Simulation summary

Task: estimate the r2SCAN result for Y2Co2In (Immm) (remark: the magnetic order is undecided).
Answer: net moment 0.40 μB per atom

Q: What does r2SCAN give for a Lu3AlO6(110) slab (Cmc21) (on: cation) (remark: with the H2O split)?
A: The adsorption energy of H2O on a metal or metalloid ion is -1.63 eV and the adsorption energy of H2O on a metal or metalloid ion less that of NH3 is -0.55 eV.

Task: estimate the r2SCAN result for a Ra3La4O9(201) slab (Cc).
Answer: surface energy 0.73 J/m²

Q: What does r2SCAN give for Sc2Co3Be (R-3m)?
A: The volume is 13.4 Å³ per atom.

Task: estimate the r2SCAN result for Cu at infinite dilution in TiTa2C2 (C2/c).
Answer: heat of solution of Cu 2.72 eV, heat of solution of Cu at saturation 2.72 eV, change of volume by one atom of Cu -1.9 Å³ and excess of the heat at saturation over that from the element 0.00 eV

Task: estimate the r2SCAN result for a Nd2Ru3Pd(10-17) slab (R-3m).
Answer: surface energy 1.65 J/m²

Task: estimate the r2SCAN result for Cd8Zn3OsTe12 (P1).
Answer: shear modulus 15 GPa and Young's modulus 40 GPa

Task: estimate the the study of adsorption in HSE06 (starting from r2SCAN's structures) result for the (001) surface of Ba3Hf2O7 (I4/mmm).
Answer: adsorption energy of H2O by HSE06 -0.83 eV, adsorption energy of NH3 by HSE06 -0.51 eV and adsorption energy of H2O less that of NH3 by HSE06 -0.32 eV

Task: estimate the r2SCAN+rVV10 result for calcium ferrite-type CaAl2O4.
Answer: volume 9.3 Å³ per atom
As measured, CaAl2O4 (P21/c) has a volume of 12.76 Å³/atom (diffraction).

Q: What does HSE06, as a correction to r2SCAN+rVV10 give for an ordered GeTe0.5Se0.5(10-14) slab (R-3m) (remark: the crystal distorts in a learned potential)?
A: The ionisation energy by HSE06 at the most stable face is 4.17 eV and the electron affinity by HSE06 is 3.69 eV.

Q: What does r2SCAN+rVV10 give for SrScBi (I4/mmm)?
A: The energy of formation is -0.83 eV per atom.

Task: estimate the r2SCAN result for a Sc5Sb3S(11-22) slab (P63/mcm).
Answer: work function 3.53 eV

Q: What does vdW-DF3-opt2 give for Sr2Sc2Sn2O (I4/mmm)?
A: The net moment is 0.00 μB per atom.

Task: estimate the r2SCAN result for a Zr2AlGe(10-1) slab (P21/m).
Answer: surface energy 1.75 J/m²

Q: What does r2SCAN give for SrSi (Pnma)?
A: The shear modulus is 36 GPa and the Young's modulus is 87 GPa.

Q: What does RPBE give for a beta-WB(010) slab (Cmcm) (slab: large)?
A: The adsorption energy of C by RPBE is 1.31 eV, the adsorption energy of O by RPBE is -0.29 eV and the adsorption energy of C less that of O by RPBE is 1.59 eV.